First-principles data

Crystal & Symmetry & System & Functional & Remark & Result & measured \\
\hline
AgScSe$_{2}$ & Ama2 & - & DFT-PBEsol & - & formation energy per atom -0.9 eV/atom & - \\
θ-Al2O3 & C2/m & - & WC & - & cell volume per atom 9 Å3/atom & volume = 9.37 Å³/atom (diffraction) \\
Ge2STe3 & P-3m1 & - & rev-vdW-DF2 & - & volumetric mass density 6.088 g/cm3; mean nearest-neighbour distance 2.764 angstrom; lattice parameter a 8.025 angstrom; c-axis lattice parameter 5.479 angstrom; ⟨d$_{NN}$⟩ (Ge site, 6-fold coordination) 2.818 angstrom & - \\
Sr2LuIn3O8 & R-3m & - & r²SCAN+rVV10 & - & hole conductivity effective mass (directional harmonic mean) 2.047 mₑ & - \\
AgGaSO & P1 & ordered, space group P1, 55% unlike pairs & SevenNet-0 (machine-learned potential) & doubtful: a label or description may not fit the structure that was computed & formation energy per atom -0.8 eV/atom & - \\
Ga$_{2}$BP$_{2}$As & I$\bar{4}$m2 & same cell size and shape as Al$_{2}$BP$_{2}$As & hybrid DFT (HSE06) & - & calculated band-gap energy 1.2 eV & - \\
Ca2InAgTe4 & P2/m & - & PET-MAD-S 1.6 (machine-learned potential) & - & Voigt–Reuss–Hill shear modulus 18.24 GPa; modulus of elasticity (Hill average) 47.82 GPa; ν$_{VRH}$ 0.311; v$_{L}$ (polycrystal) 3.443 km s⁻¹; isotropic aggregate V$_{S}$ 1.803 km s⁻¹; Debye temperature Θ$_{D}$ from the average sound velocity 193.0 K & - \\
AgLaPt$_{2}$Al$_{2}$ & P$\bar{3}$m1 & - & LAK & doubtful: it includes the strain energy of another functional's geometry & formation energy per atom -0.9 eV/atom & - \\
CdTeO4 & Pmn21 & - & MACE-MPA-0 (machine-learned potential) & without LO-TO splitting & highest optical phonon frequency at Γ 772 cm-1 & - \\
BeHg$_{3}$S$_{4}$ & P$\bar{4}$3m & +1.2% biaxial strain parallel to (001) & DFT (r2SCAN) & doubtful & hole conductivity effective mass (directional harmonic mean) 0.884 mₑ & - \\
V$_{6}$MnCo & Cmmm & P4/mmm atomic arrangement & r²SCAN+rVV10 & - & calculated band-gap energy 0.0 eV & - \\
Au$_{5}$NiBi & P4/mmm & - & DFT-PBEsol & - & cell volume per atom 19 Å3/atom & - \\
Mn$_{2}$CrSe$_{6}$ & C2/m & - & r²SCAN+rVV10 & doubtful: it includes the strain energy of another functional's geometry & formation energy per atom -0.7 eV/atom & - \\
TaCoSi & Cmcm & - & PET-OMat-S (machine-learned potential) & - & lowest q = 0 optical phonon frequency ν$_{opt}$ (minus sign if imaginary) 111.5 cm-1 & - \\
PtNiAl$_{2}$ & P4/mmm & ordered, space group P4/mmm, 33% unlike pairs & PET-OMat-S (machine-learned potential) & - & cell volume per atom 13 Å3/atom & - \\
Ca$_{2}$Bi$_{2}$S$_{7}$ & Imma & same cell size and shape as Sr$_{2}$Bi$_{2}$S$_{7}$ & GAM & doubtful & DOS within ~0.4 eV of E$_{F}$ 0.287 states/eV per atom & - \\
Nb$_{2}$Fe$_{3}$Ni & R$\bar{3}$m & 120° spin structure & WC & - & magnetic moment 0.0 μB per atom & - \\
BiSbSe$_{3}$ & P$\bar{1}$ & - & DFT (r2SCAN) & - & hole conductivity effective mass (directional harmonic mean) 0.819 mₑ; energy difference ΔE with respect to the P21/m ordered configuration -5.685 meV/atom & - \\
K$_{2}$Ru$_{4}$As$_{3}$P & Amm2 & - & DFT-PBEsol & - & formation energy per atom -0.4 eV/atom & - \\
K$_{2}$HgSiTe$_{4}$ & I$\bar{4}$2m & ε_[001] = -0.75%, uniaxial & DFT-PBEsol & doubtful & hole conductivity effective mass (directional harmonic mean) 0.650 mₑ & - \\
SrYAuSe$_{3}$ & Cmcm & - & DFT (r2SCAN) & - & formation energy per atom -1.7 eV/atom & - \\
Nd$_{2}$InGa & P4/mmm, no. 123 & - & DFT (r2SCAN) & - & magnetic moment 2.0 μB per atom & - \\
ZrNb$_{2}$Si$_{2}$C$_{5}$ & P3m1 & ordered, space group P3m1, 10% unlike pairs & BEEF-vdW & doubtful: it includes the strain energy of another functional's geometry & energy difference ΔE with respect to the P3m1 arrangement having 20% dissimilar-atom pairs 0.570 meV/atom & - \\
Ti$_{7}$Cr & I4/mmm & - & r²SCAN+rVV10 & - & calculated band-gap energy 0.0 eV & - \\